Computed values

[DFT (r2SCAN)] monoclinic Cd7SSe2Te4 [Cm, No. 8], In-on-Cd substitution (site 4 of 7), 1 in 14: a = 32.05 Å, unit cell dimension b = 4.535 Å, cell parameter along the c axis = 6.312 Å, avg. dopant–NN distance (4 neighbors) = 2.761 Å, relative variation of the volume per atom = 1.133 %
[r²SCAN+D3(BJ)] Mo4ReS5Se5 [P1], As substituting for Se (site 4 of 5), 1 in 10: a = 3.248 Å, unit cell dimension b = 6.604 Å, cell parameter along the c axis = 14.02 Å, avg. dopant–NN distance (3 neighbors) = 2.550 Å, relative variation of the volume per atom = -0.242 %
[r²SCAN+D3(BJ)] NbTi2Te6 [C2/m]: a = 17.49 Å, unit cell dimension b = 3.727 Å, cell parameter along the c axis = 8.146 Å, D_calc = 6.358 g/cm³, nearest-neighbor distance averaged over all atoms = 2.765 Å, β (conventional cell) = 110.2 deg
[hybrid DFT (HSE06)] monoclinic CaV2O5 [P2_1/m, No. 11], Br-on-O substitution (next to 3 V), 1 in 20: a = 3.557 Å, unit cell dimension b = 11.74 Å, cell parameter along the c axis = 5.196 Å, avg. dopant–NN distance (3 neighbors) = 2.570 Å, relative variation of the volume per atom = 7.263 %
[DFT (r2SCAN)] RbLiCrO4 [P31c], H substituting for O (5-fold site), 1 in 24: a = 5.409 Å, cell parameter along the c axis = 9.058 Å, mean distance between the dopant and the closest atom = 1.598 Å, relative variation of the volume per atom = 0.224 %
[DFT (r2SCAN)] LaRuIrB2 [I-4m2], Mn substituting for Ru, 11.1% Mn: a = 3.940 Å, cell parameter along the c axis = 10.14 Å, avg. dopant–NN distance (4 neighbors) = 2.041 Å, relative variation of the volume per atom = -0.448 %
[DFT (r2SCAN)] hexagonal TiTaAlC [P-6m2, No. 187], vanadium-on-Ti substitution, 1 in 8: a = 3.048 Å, cell parameter along the c axis = 13.81 Å, avg. dopant–NN distance (3 neighbors) = 2.038 Å, relative variation of the volume per atom = -0.811 %
[DFT (r2SCAN)] orthorhombic TaW5Mo [Fmm2, No. 42]: a = 3.179 Å, unit cell dimension b = 4.510 Å, cell parameter along the c axis = 31.47 Å, D_calc = 17.61 g/cm³, nearest-neighbor distance averaged over all atoms = 2.733 Å, minimum nearest-neighbour distance = 2.726 Å
[hybrid DFT (HSE06)] galena (PbS) [Fm-3m]: a = 5.969 Å, D_calc = 7.473 g/cm³, nearest-neighbor distance averaged over all atoms = 2.984 Å, average bond length from Pb to its 6 closest atoms = 2.984 Å [expt.: a = 5.94 Å (295 K, synchrotron X-ray powder diffraction), density 7.5 g/cm³ (300 K)]
[DFT (r2SCAN)] Cu2ZnSiSe2Te2 [C2]: a = 12.78 Å, unit cell dimension b = 5.758 Å, cell parameter along the c axis = 5.735 Å
[r²SCAN+rVV10] hexagonal Sb2Te [P-3m1, No. 164], Mn-on-Sb substitution (site 3 of 3), 1 in 24: a = 4.279 Å, cell parameter along the c axis = 17.68 Å, avg. dopant–NN distance (3 neighbors) = 2.809 Å, relative variation of the volume per atom = -2.126 %
[DFT (r2SCAN)] trigonal CdHgTe2 [P3m1, No. 156], Ag-on-Hg substitution, 1 in 9: a = 4.622 Å, cell parameter along the c axis = 7.591 Å, avg. dopant–NN distance (4 neighbors) = 2.776 Å, relative variation of the volume per atom = -0.844 %